## YCuO3 (P63/mmc)
DFT-r2SCAN results
mean atomic volume: 12.2 Å³/atom

## YNiSn (Pnma)
DFT-PBE results
mean atomic volume: 20.6 Å³/atom
experiment: volume = 20.23 Å³/atom (diffraction)

## matlockite-type CaHCl
DFT-r2SCAN results
mean atomic volume: 16.7 Å³/atom
experiment: volume = 16.96 Å³/atom (diffraction)

## CsPt2Au (C2/m)
DFT-r2SCAN results
mean atomic volume: 29.0 Å³/atom

## KCdPO4 (I-4)
DFT-r2SCAN results
mean atomic volume: 15.9 Å³/atom

## Cs2Zr2O5 (C2/m)
DFT-r2SCAN results
mean atomic volume: 20.7 Å³/atom

## TiOs2Ga2 (I4/mmm)
DFT-r2SCAN results
mean atomic volume: 14.2 Å³/atom

## Heusler ScCu2Al
DFT-PBE results
mean atomic volume: 15.0 Å³/atom

## rock-salt NbC (Fm-3m)
DFT-r2SCAN results
mean atomic volume: 11.2 Å³/atom
experiment: volume = 11.16 Å³/atom (diffraction)

## Er5Pt3 (I4/mcm)
DFT-r2SCAN results
mean atomic volume: 22.7 Å³/atom

## ZnIn2S4 (P3m1)
r²SCAN+rVV10 results
mean atomic volume: 22.7 Å³/atom
experiment: ZnIn2S4 (R3m): volume = 22.90 Å³/atom (diffraction)

## V3AlH (Pm-3m)
r²SCAN+rVV10 results
mean atomic volume: 11.2 Å³/atom

## Ni4Al3Si5 (P-43m)
DFT-r2SCAN results
mean atomic volume: 13.5 Å³/atom

## HgAs2O3 (P6/mmm)
optB86b-vdW results
mean atomic volume: 23.0 Å³/atom

## Zr3Nb2Si3 (P63/mcm)
DFT-r2SCAN results
mean atomic volume: 17.9 Å³/atom

## Sr2CoMnO6 (P4/mmm)
r²SCAN+U results
mean atomic volume: 11.2 Å³/atom